DFT results

Within r2SCAN+rVV10, the (110) AgZn2GaSe4 surface (I-42m) is found to have a surface energy of 0.51 J/m2. the (001) Ti2CuSb3 surface (P-4m2) (slab: large) was studied in r2SCAN, where its adsorption energy of O by r2SCAN equals -0.811 eV. Within HSE06, InAl2N3 (Cm) is found to have a calculated band gap of 2.91 eV. Within r2SCAN+rVV10, CaCu2Si2 (I4/mmm) is found to have a volume of 15.9 Å³/atom. As measured, CaCu2Si2 (I4/mmm) has a volume of 16.32 Å³/atom (diffraction). Within G0W0@r2SCAN, YGaN2 (Pmc21) is found to have a calculated band gap by G0W0 of 2.31 eV. Within r2SCAN, F(i) in Nb3N (Pnma) is found to have a binding energy of one added F atom of 1.74 eV, a volume that one added F atom takes up of 8.1 Å³ and a change of the cell's net moment with one F atom added of 0.00 μB. Within r2SCAN, Mn6GeSi (P4/mmm) is found to have a largest atomic moment of 3.56 μB, a magnetisation of 0.26 T, a size of the spin polarisation at Fermi level of 71 % and a lead of parallel spins over the best other order of -192 meV per magnetic atom. Within r2SCAN, Gd2SiI2 (P-3m1) is found to have a magnetic moment of 0.00 μB/atom. Within RPA on RPBE's orbitals, for r2SCAN's lowest face, TaMoN (P4/nmm) is found to have a surface energy by the RPA of 1.78 J/m². V3GeC (Cmcm) was studied in r2SCAN, where its shear modulus equals 106 GPa and its Young's modulus equals 272 GPa. the (211) KAlTe2 surface (I4/mcm) was studied in r2SCAN, where its surface energy equals 0.27 J/m2. Within r2SCAN+rVV10, MnGe2I6 (P-31m) is found to have a magnetic moment of 0.00 μB/atom.